{"compound": "B6Si", "space_group": "R-3m, #166", "method": "SCAN", "remark": "doubtful: it includes the strain energy of another functional's geometry", "formation enthalpy [eV atom⁻¹]": 0.0, "measured": "B6Si (phase not stated): formation enthalpy = -117 kJ/mol"}
{"compound": "In2CuAg", "space_group": "Pm, #6", "method": "rev-vdW-DF2", "density of states within about 0.2 eV of the Fermi energy [states/eV per atom]": 0.350}
{"compound": "BaCF", "space_group": "C2/m, #12", "method": "BEEF-vdW", "formation enthalpy [eV atom⁻¹]": -2.1}
{"compound": "1T-VSe2", "system": "+1.6% biaxial strain in the (0001) plane, other dimensions held", "method": "r2SCAN+D3(BJ)", "average distance from each atom to its closest neighbor [Å]": 2.503, "shortest bond length from Se to its first coordination sphere [Å]": 2.503, "longest Se–X distance (X = first-shell neighbor) [Å]": 2.503}
{"compound": "CaGaN", "space_group": "P4/nmm, #129", "method": "optB88-vdW", "density of states within about 0.2 eV of the Fermi energy [states/eV per atom]": 0.144}
{"compound": "Cr3Co4Ge2", "space_group": "P-3m1, #164", "method": "DFT (PBEsol)", "c13 [GPa]": 134.5, "c33 [GPa]": 420.0, "c44 [GPa]": 73.02, "highest spin moment of any atom [Bohr magnetons]": 2.088, "VRH Poisson's ratio": 0.353, "longitudinal sound speed in the polycrystalline material [km s⁻¹]": 6.152}
{"compound": "TaPt5", "space_group": "Cmmm", "system": "at 2 GPa", "method": "DFT (PBEsol)", "density of states within about 0.2 eV of the Fermi energy [states/eV per atom]": 0.733}
{"compound": "Cd3Sn", "space_group": "Pm-3m, #221", "method": "hybrid DFT (HSE06)", "volume [Å³/atom]": 24}
{"compound": "RbLi2YCl6", "space_group": "R-3, #148", "system": "+1.8% shear strain between [0001] and [1-100]", "method": "DFT (r2SCAN)", "calculated minimum direct band gap [eV]": 5.932}
{"compound": "ordered NbS0.5Se1.5", "space_group": "P3m1, #156", "method": "DFT-LDA", "density of states within about 0.2 eV of the Fermi energy [states/eV per atom]": 0.872}
{"compound": "HgZn2S3", "space_group": "C2, #5", "method": "PET-OMat-S (machine-learned potential)", "formation enthalpy [eV atom⁻¹]": -0.5}
{"compound": "AgAlSiSe4", "space_group": "I-4, #82", "method": "DFT (r2SCAN)", "min. optical phonon freq. at Γ (imag. as negative) [cm-1]": 50.52, "mean high-frequency relative permittivity": 6.219, "n_avg (long-wavelength limit, mean over directions)": 2.494}
{"compound": "CsSnTe3", "space_group": "P-1", "method": "PET-OMat-S (machine-learned potential)", "volume [Å³/atom]": 46}
{"compound": "SrSi2", "space_group": "R-3m, #166", "method": "DFT (PBEsol)", "calculated E_g [eV]": 0.0, "measured": "SrSi2 (P4132): band gap = 0.04 eV (infrared optical conductivity)"}
{"compound": "Nb3Se2Te4", "space_group": "P3m1, #156", "system": "at 4 GPa", "method": "BEEF-vdW", "density of states within about 0.2 eV of the Fermi energy [states/eV per atom]": 1.050}
{"compound": "HfTiSnS6", "space_group": "R3, #146", "method": "vdW-DF3-opt1", "formation enthalpy [eV atom⁻¹]": -1.2}